First-principles data

Task: estimate the GGA-PBE result for tetragonal AlGa2P2As (space group I-4m2, No. 119).
Answer: formation energy per atom -0.48 eV per atom

Task: estimate the PET-OMat-S (machine-learned potential) result for hexagonal-diamond germanium.
Answer: minimum optical phonon frequency ω_min at the Γ point (imaginary modes negative) 50.34 cm^-1

Q: What does HSE06@PBE give for orthorhombic Ba2OI2 (space group Ibam, No. 72)?
A: The computed smallest valence-to-conduction band gap at the same k-point is 4.481 eV.

Task: estimate the GGA-PBE result for hexagonal TiPdGe (space group P-62m, No. 189) ((0001)-plane biaxial strain: -1.5%).
Answer: out-of-plane strain ε⊥ for the (0001) orientation 1.938 %

Task: estimate the r²SCAN result for monoclinic TiWAl6 (space group C2/m, No. 12).
Answer: minimum distance from Ti to its nearest neighbors 2.681 angstrom and maximum distance from Ti to its first-shell neighbors 2.846 angstrom

Q: What does PBE0@PBE give for WMoS2Se2 (space group P3m1) (at 0.5 GPa)?
A: The computed smallest valence-to-conduction band gap at the same k-point is 2.524 eV.
In experiments on WMoS2Se2 (alloy, P63/mmc), the optical gap is 1.74 eV (nanostructure, UV-Vis absorbance).

Q: What does MS2 give for orthorhombic ordered Sn0.5Ge0.5TiO4 (space group Pmmm, No. 47) (uniaxial [001] strain of +1.6%) (remark: doubtful: it includes the strain energy of another functional's geometry)?
A: The strain energy is 2.636 meV atom⁻¹.

Q: What does GGA-PBEsol give for rhombohedral AgHP2O6 (space group R32, No. 155) (remark: doubtful)?
A: The electronic density of states near the Fermi level (within about 0.2 eV) is 0.100 states/eV per atom.

Task: estimate the GGA-PBE result for rhombohedral TiTaSi2 (space group R-3m, No. 166) ((0001)-plane biaxial strain: +1%).
Answer: cell length a 3.638 angstrom, length of lattice vector c 17.62 angstrom, crystallographic density Dx 7.028 g/cc, mean nearest-neighbour distance 2.554 angstrom, minimum distance from Ta to its nearest neighbors 2.582 angstrom and maximum distance from Ta to its first-shell neighbors 2.582 angstrom

Q: What does HSE06@PBE give for Ga8Te3Se3S2 (space group Cm) (+4.5% uniaxial strain along [010])?
A: The computed smallest valence-to-conduction band gap at the same k-point is 0.869 eV.

Task: estimate the GGA-PBE result for trigonal In3GaN3As (space group P3m1, No. 156) ((11-20)-plane biaxial strain: -1%).
Answer: strain energy 1.574 meV atom⁻¹ and mean in-plane stress σ∥ (positive = tensile) -1.565 GPa

Q: What does SevenNet-0 (machine-learned potential) give for triclinic Ta4O5S5 (space group P-1, No. 2)?
A: The formation energy per atom is -1.66 eV per atom.

Q: What does HSE06@PBE give for monoclinic arsenic selenide (As2Se3) (space group C2/m, No. 12)?
A: The computed smallest valence-to-conduction band gap at the same k-point is 1.118 eV.
Experiment gives As2Se3 (phase not stated) a smallest direct gap of 2.0 eV (single crystal, 300 K, optical absorption).

Q: What does GGA-PBEsol give for orthorhombic Ti3VSi8 (space group C222, No. 21) ((001)-plane biaxial strain: +1%)?
A: The cell length a is 8.192 angstrom, the cell parameter along the b axis is 8.530 angstrom, the length of lattice vector c is 4.694 angstrom, the crystallographic density Dx is 4.245 g/cc, the mean nearest-neighbour distance is 2.511 angstrom and the minimum distance from Ti to its nearest neighbors is 2.530 angstrom.

Q: What does r²SCAN+D3(BJ) give for rhombohedral ordered Ge0.75Si0.25O2 (space group R-3, No. 148)?
A: The electron effective mass m* is 0.24 m₀.

Task: estimate the r²SCAN+rVV10 result for In2SeS (space group R3m) (+2.25% shear strain between [1-100] and [0001]).
Answer: computed E_gap 0.85 eV